When an isolated sheet of 2H-WSSe (2L) is calculated with r2SCAN, the theoretical Eg is 1.1 eV. In the lab, WSSe (P3m1) shows an optical gap of 1.84 eV (film, 1 layer, photoluminescence band centre).
When a substitutional Sc impurity at the Ti site in TiO2 (Pnma) (1/8 substitution) is calculated with WC, the net μ_spin per cell is 1 μ_B and the largest single-site spin moment (m_max) is 0.132 μ_B.
When BaSr4Ta2Nb2O15 (P3m1) is calculated with PBEsol, the highest phonon frequency at q = 0 for the cell used in the calculation is 877.1 1/cm.
When GaAlP2 (P1) is calculated with PBE, the cell parameter a is 3.886 angstrom, the b is 6.391 angstrom and the c-axis lattice parameter is 10.27 angstrom.
When the neutral Si vacancy in CsCl-type SiRu (Pm-3m) (calculated in a cell of 32 atoms) is calculated with PBEsol, the mean radial shift ⟨Δr⟩ of the defect's first neighbours (negative if inward) is 0.052 angstrom and the displacement d_max of the most displaced host atom is 0.083 angstrom.
We ran r2SCAN on a substitutional P impurity at the O site (next to 4 Mg and 2 Zn) in Mg5ZnO6 (C2/m) (1/12 substitution) and found that its cell parameter a is 16.19 angstrom, its b is 3.026 angstrom, its c-axis lattice parameter is 5.299 angstrom, its average distance from the dopant site to its 6 nearest neighbors is 2.329 angstrom and its relative change in volume per atom is 8.608 %.
When the (001) surface of Hf2ZrC3 (Immm) (14.6 Å film) is calculated with PBE (remark: doubtful: it includes the strain energy of another functional's geometry), the surface energy per unit area is 3.7 J/m^2.
We ran HSE06 on a substitutional Zr impurity at the Lu site in LuGaO3 (P3m1) ((0001) biaxial strain ε∥ = -3.6% (ordered-cell indexing), 25% Zr) (remark: doubtful) and found that its net μ_spin per cell is 0.500 μ_B and its largest single-site spin moment (m_max) is 0.054 μ_B.
We ran PBE+D3(BJ) on the (10-10) facet of Cd3Se2Te (P6_3mc) (11.4 Å thick film) and found that its conduction band minimum below the vacuum level is 4.4 eV.
We ran PBE on a substitutional Ge impurity at the In site in Sc4InN5 (I4/mmm) (1/5 substitution) and found that its cell parameter a is 3.207 angstrom, its c-axis lattice parameter is 22.75 angstrom, its average distance from the dopant site to its 6 nearest neighbors is 2.142 angstrom and its relative change in volume per atom is -1.322 %.
When a sheet of MoO3-II (P21/m) (1 layer) is calculated with SCAN (remark: doubtful: it includes the strain energy of another functional's geometry), the heat of formation is -2.1 eV/atom.
We ran r2SCAN on a sheet of YCI and found that its electronic DOS in a window of about ±0.4 eV centered on the Fermi energy is 0.258 states/eV per atom.
When Sc2Pb (P63/mmc) is calculated with PBE, the electronic DOS in a window of about ±0.2 eV centered on the Fermi energy is 1.689 states/eV per atom.
When Hf5N5SO (Cm) is calculated with PBE, the heat of formation is -1.8 eV/atom.
We ran PBE on Zr2CN (P4/mmm) and found that its cell parameter a is 3.288 angstrom and its c-axis lattice parameter is 13.99 angstrom.
We ran PBEsol on a neutral B interstitial in CoAu3 (Pm-3m) (32-atom cell, Co-rich) (remark: doubtful) and found that its defect formation energy is 0.2 eV.
We ran SevenNet-0 (machine-learned potential) on the neutral N vacancy in wurtzite BN (B-rich case, periodic cell with 36 atoms) and found that its defect formation energy is 3.9 eV.
We ran PBEsol on a neutral Mg vacancy in Mg2GeO4 (Fd-3m) (28-atom cell) and found that its theoretical max. energy gap near EF is 2.931 eV and its theoretical energy of the lowest unoccupied state relative to the highest occupied state is 0.000 eV. As measured, Mg2GeO4 (spinel, Fd-3m) has an optical gap of 5.1 eV (film, spectroscopic ellipsometry).
When L12 LiAl3 is calculated with PBE+D3, the electronic DOS in a window of about ±0.2 eV centered on the Fermi energy is 0.307 states/eV per atom and the ⟨vF⟩ is 12.14 10⁵ m/s.
When the (010) facet of Ni2GeSi (Pmc2_1) (11.2 Å thick film) is calculated with PBEsol, the electronic DOS in a window of about ±0.2 eV centered on the Fermi energy is 0.499 states/eV per atom.
When the (010) surface of MnP-type PdSi (Pnma) (6.9 Å film) is calculated with r2SCAN, the E_vac − EF is 4.7 eV.
We ran PBE on a substitutional Se impurity at the S site in NbPbS2 (P6_3/mmc) (Se doping level: 25%) (remark: doubtful) and found that its electronic DOS in a window of about ±0.4 eV centered on the Fermi energy is 0.352 states/eV per atom.
When BaSr2PbO (P4/mmm) is calculated with PBE, the bulk elastic modulus is 39 GPa.
When Zr4GeC3 (P-43m) is calculated with PBE, the heat of formation is -0.1 eV/atom.
When the (110) surface of TiNi2AuZn2 (P4mm) (8.4 Å film) is calculated with PBE, the E_vac − EF is 4.5 eV.
We ran r2SCAN+D3(BJ) on Cu3Sn (P63/mmc) (remark: doubtful: it includes the strain energy of another functional's geometry) and found that its heat of formation is 0.0 eV/atom. Experimentally, Cu3Sn (ε) has a formation enthalpy of -30 kJ/mol.
We ran LAK on a substitutional Ga impurity at the Hg site in CdHgTe2 (R3m) (1/7 substitution) and found that its theoretical energy of the lowest unoccupied state relative to the highest occupied state is 0.000 eV.
We ran HSE06 on Cu2InAlO4 (C2/m) and found that its theoretical minimum direct band gap is 2.466 eV.
We ran HSE03 on an isolated sheet of PtS2 (P-3m1) (2L) and found that its ionisation energy is 5.9 eV.
When the (001) surface of K2NiF4-type Ba2RuO4 (I4/mmm) (13.6 Å film) is calculated with PBE, the electronic DOS in a window of about ±0.2 eV centered on the Fermi energy is 0.491 states/eV per atom, the spin polarisation near the Fermi level is -24.03 % and the largest single-site spin moment (m_max) is 0.914 μ_B.
When a neutral Cd antisite on the Rh site in RhCd2 (P4/mmm) (24-atom supercell at -0.8% (001) epitaxial strain) is calculated with PBEsol, the mean radial shift ⟨Δr⟩ of the defect's first neighbours (negative if inward) is 0.051 angstrom and the displacement d_max of the most displaced host atom is 0.072 angstrom.
We ran LDA on the (11-20) facet of VMoN2 (P-6m2) (7.1 Å thick film) (remark: doubtful: it includes the strain energy of another functional's geometry) and found that its surface energy per unit area is 2.8 J/m^2.